- Ru-Ni-Ag compound RuNi4Ag3 (P1): DFT-PBEsol electronic density of states near the Fermi level (within about 0.4 eV) 1.348 states/eV per atom, spin polarization near EF -40.82 %, highest spin moment of any atom 0.639 μB
- Pt4S3Se4Te (Cm): mTASK calculated largest gap near EF 0.328 eV, calculated energy gap between occupied and unoccupied states 0.328 eV
- Co4CuAl5 (P4/mmm), (110) surface, 8.0 Å film: HSE12s workfunction 4.62 eV
- Al3PSb2 (P3m1), neutral Al vacancy (site 3 of 6), 36-atom cell: r2SCAN+rVV10 (remark: doubtful) net spin magnetization integrated over the cell 0.995 μB
- BaIr2BAs (I4mm): DFT-PBEsol electronic density of states near the Fermi level (within about 0.2 eV) 0.276 states/eV per atom, GH 62.56 GPa, polycrystalline Young's modulus (Hill) 155.9 GPa, C11 243.2 GPa, C12 99.99 GPa, C13 51.78 GPa
- MgPtPd4 (Cmmm), (010) surface, 17.4 Å film: SOGGA electronic density of states near the Fermi level (within about 0.2 eV) 1.119 states/eV per atom
- Sc4SbBi3 (P2/c), (110) surface, 10.6 Å film: DFT-PBEsol surface energy σ 0.87 J/m^2
- tungsten molybdenum selenide (WMoSe4) (P-6m2), substitutional Nb on the W site (Nb_W), 1 in every 4 substituted: rVV10 (remark: doubtful) calculated largest gap near EF 0.546 eV [expt.: Mo0.5W0.5Se2 (monolayer, P63/mmc): optical gap = 1.65 eV (monolayer, 12 K, photoluminescence)]
- iron nickel telluride (FeNiTe) (P-3m1), free-standing 2D crystal, 1-layer slab: r2SCAN+rVV10 (remark: doubtful) orbital moment of the most magnetic element 0.053 μB
- Sr-Au-Zn compound SrAuZn3 (I4mm), (100)-oriented surface, d_slab = 6.4 Å: DFT-HSE06 (remark: doubtful: it includes the strain energy of another functional's geometry) surface energy σ 0.77 J/m^2
- SrCaIn2Al2Te8 (P422): DFT-PBEsol heat of formation -0.74 eV/atom
- Ni-Ag-Cu-Sn compound Ni3AgCu2Sn2 (P-4m2), neutral Cu-on-Sn antisite defect (Cu_Sn), 32-atom simulation cell: DFT-HSE06 electronic density of states near the Fermi level (within about 0.4 eV) 0.364 states/eV per atom
- titanium vanadium gallium sulfide (Ti2V2GaS8) (Imm2), (110)-oriented surface, d_slab = 4.8 Å: DFT-r2SCAN electron affinity (EA) 5.00 eV
- Ni3GeSi2, slab model of the (001) surface, ~8 Å slab cut parallel to {101} of the tetragonal parent structure, with Co occupying the outermost Ni sites: DFT-r2SCAN electronic density of states near the Fermi level (within about 0.2 eV) 0.451 states/eV per atom, spin polarization near EF -2.66 %, highest spin moment of any atom 1.203 μB
- Sc-Ni-Au compound ScNi4Au (F-43m), neutral Sc vacancy (V_Sc), 24-atom simulation cell: r2SCAN+rVV10 electronic density of states near the Fermi level (within about 0.4 eV) 1.143 states/eV per atom
- Ta-Nb-Co compound TaNb6Co6 (R-3m), (10-11)-oriented surface, d_slab = 4.2 Å: PET-OMat-S (machine-learned potential) surface energy σ 2.60 J/m^2